DFT results

r2SCAN with independent particles and HSE06's gap, at long wavelengths predicts that Ba13 Ge1 O14 [#11] (gap: HSE06, wavelength: 589, thickness: 500) has an index of refraction n(λ → ∞) at the independent-particle level of 2.00 and an independent-particle birefringence Δn in the long-wavelength limit of 0.151. r2SCAN with independent particles and HSE06's gap, at long wavelengths predicts that molybdenum ditelluride [#160] (gap: HSE06, wavelength: 2000, thickness: 500) has an index of refraction n(λ → ∞) at the independent-particle level of 4.06 and an independent-particle birefringence Δn in the long-wavelength limit of 0.546. As measured, MoTe2 (2H, P63/mmc) has a refractive index of 3.3 (at 1550 nm, along c, spectroscopic ellipsometry). As measured, MoTe2 (P63/mmc) has a size of the birefringence of 1.54 (roughly, negative, for light of 1,550 nm, by spectroscopic ellipsometry, on exfoliated multilayer flakes). r2SCAN with independent particles and G0W0's gap, at long wavelengths predicts that aluminum antimonate [#65] (gap: G0W0, wavelength: 589, thickness: 500) has an index of refraction n(λ → ∞) at the independent-particle level of 1.82 and an independent-particle birefringence Δn in the long-wavelength limit of 0.071. r2SCAN with independent particles and HSE06's gap, at long wavelengths gives sodium holmium fluoride [#88] (gap: HSE06, wavelength: 589, thickness: 500) an index of refraction n(λ → ∞) at the independent-particle level of 1.46 and an independent-particle birefringence Δn in the long-wavelength limit of 0.007. Measurements on NaHoF4 (hexagonal, P-6) find a refractive index of 1.51 (along c). r2SCAN with independent particles and HSE06's gap, at long wavelengths gives YIrSeS2 [Pnma] (gap: HSE06, wavelength: 800, thickness: 500) an index of refraction n(λ → ∞) at the independent-particle level of 3.36 and an independent-particle birefringence Δn in the long-wavelength limit of 0.382. r2SCAN with independent particles and r2SCANh's gap, at long wavelengths predicts that chalcopyrite zinc germanium arsenide (gap: own, wavelength: 589, thickness: 500) has an index of refraction n(λ → ∞) at the independent-particle level of 3.45 and an independent-particle birefringence Δn in the long-wavelength limit of 0.037. In experiments on ZnGeAs2 (I-42d), the refractive index is 3.5 (experimental value quoted from a compilation). r2SCAN+rVV10 with independent particles and HSE06's gap, at long wavelengths gives tungsten disulfide [#190] (gap: HSE06, wavelength: 589, thickness: 500) an index of refraction n(λ → ∞) at the independent-particle level of 3.18 and an independent-particle birefringence Δn in the long-wavelength limit of 0.702. Experiment gives WS2 (P63/mmc) a refractive index of 3.75 (at 1550 nm, in the basal plane, spectroscopic ellipsometry) and a size of the birefringence of 1.31 (roughly, optically negative, for light of 1,550 nm, by spectroscopic ellipsometry, on exfoliated multilayer flakes). r2SCAN with independent particles and HSE06's gap, at long wavelengths predicts that PbFCl-type calcium fluorobromide (gap: HSE06, wavelength: 589, thickness: 500) has an index of refraction n(λ → ∞) at the independent-particle level of 1.76 and an independent-particle birefringence Δn in the long-wavelength limit of 0.060. r2SCAN with independent particles and HSE06's gap, at long wavelengths gives barium pyrocarbonate [#7] (gap: HSE06, wavelength: 266, thickness: 500) an index of refraction n(λ → ∞) at the independent-particle level of 1.59 and an independent-particle birefringence Δn in the long-wavelength limit of 0.221. r2SCAN with independent particles and HSE06's gap, at long wavelengths gives ordered Sr0.5Ca0.5O2 [#12] (gap: HSE06, wavelength: 589, thickness: 500) an index of refraction n(λ → ∞) at the independent-particle level of 1.76 and an independent-particle birefringence Δn in the long-wavelength limit of 0.176. r2SCAN with independent particles and G0W0's gap, at long wavelengths predicts that Cl3 O3 Ta2 [#123] (gap: G0W0, wavelength: 444, thickness: 500) has an index of refraction n(λ → ∞) at the independent-particle level of 1.73 and an independent-particle birefringence Δn in the long-wavelength limit of 0.021. r2SCAN with independent particles and HSE06's gap, at long wavelengths predicts that Sb4B2O9 [P21] (gap: HSE06, wavelength: 589, thickness: 500) has an index of refraction n(λ → ∞) at the independent-particle level of 1.67 and an independent-particle birefringence Δn in the long-wavelength limit of 0.153. r2SCAN with independent particles and HSE06's gap, at long wavelengths gives lithium oxalate [#14] (gap: HSE06, wavelength: 589, thickness: 500) an index of refraction n(λ → ∞) at the independent-particle level of 1.64 and an independent-particle birefringence Δn in the long-wavelength limit of 0.213. r2SCAN with independent particles and G0W0's gap, at long wavelengths predicts that Ca1 Dy16 Hf1 S19 Se8 [#8] (gap: G0W0, wavelength: 589, thickness: 500) has an index of refraction n(λ → ∞) at the independent-particle level of 2.32 and an independent-particle birefringence Δn in the long-wavelength limit of 0.113. r2SCAN with independent particles and G0W0's gap, at long wavelengths gives O7 Sn4 [#84] (gap: G0W0, wavelength: 589, thickness: 500) an index of refraction n(λ → ∞) at the independent-particle level of 2.11 and an independent-particle birefringence Δn in the long-wavelength limit of 0.191. r2SCAN+rVV10 with independent particles and HSE06's gap, at long wavelengths gives ordered In2Te3.5Se1.5 [#6] (gap: HSE06, wavelength: 1310, thickness: 500) an index of refraction n(λ → ∞) at the independent-particle level of 3.36 and an independent-particle birefringence Δn in the long-wavelength limit of 0.681. r2SCAN with independent particles and HSE06's gap, at long wavelengths gives Al3 Ca2 O6 [#217] (gap: HSE06, wavelength: 589, thickness: 500) an index of refraction n(λ → ∞) at the independent-particle level of 1.94 and an independent-particle birefringence Δn in the long-wavelength limit of 0.000. r2SCAN with independent particles and HSE06's gap, at long wavelengths predicts that B2 Cu2 K1 S6 Sc1 [#147] (gap: HSE06, wavelength: 589, thickness: 500) has an index of refraction n(λ → ∞) at the independent-particle level of 2.25 and an independent-particle birefringence Δn in the long-wavelength limit of 0.397. r2SCAN+rVV10 with independent particles and HSE06's gap, at long wavelengths gives Ru1 Te1 Ti1 [#216] (gap: HSE06, wavelength: 1550, thickness: 500) an index of refraction n(λ → ∞) at the independent-particle level of 4.01 and an independent-particle birefringence Δn in the long-wavelength limit of 0.000. r2SCAN with independent particles and HSE06's gap, at long wavelengths gives Lu2 O5 Zr1 [#36] (gap: HSE06, wavelength: 589, thickness: 500) an index of refraction n(λ → ∞) at the independent-particle level of 1.88 and an independent-particle birefringence Δn in the long-wavelength limit of 0.044. r2SCAN with independent particles and G0W0's gap, at long wavelengths predicts that Li1 Lu1 Mg18 S4 Se16 [#156] (gap: G0W0, wavelength: 589, thickness: 500) has an index of refraction n(λ → ∞) at the independent-particle level of 2.27 and an independent-particle birefringence Δn in the long-wavelength limit of 0.002. r2SCAN with independent particles and HSE06's gap, at long wavelengths gives In3 Ir4 Sb3 Te6 [#146] (gap: HSE06, wavelength: 589, thickness: 500) an index of refraction n(λ → ∞) at the independent-particle level of 4.26 and an independent-particle birefringence Δn in the long-wavelength limit of 0.134. r2SCAN+rVV10 with independent particles and G0W0's gap, at long wavelengths gives chalcopyrite lithium indium telluride (gap: G0W0, wavelength: 589, thickness: 500) an index of refraction n(λ → ∞) at the independent-particle level of 2.48 and an independent-particle birefringence Δn in the long-wavelength limit of 0.003. r2SCAN with independent particles and HSE06's gap, at long wavelengths predicts that Bi2 Mg1 O9 Pb1 Ti2 [#158] (gap: HSE06, wavelength: 450, thickness: 500) has an index of refraction n(λ → ∞) at the independent-particle level of 2.38 and an independent-particle birefringence Δn in the long-wavelength limit of 0.104.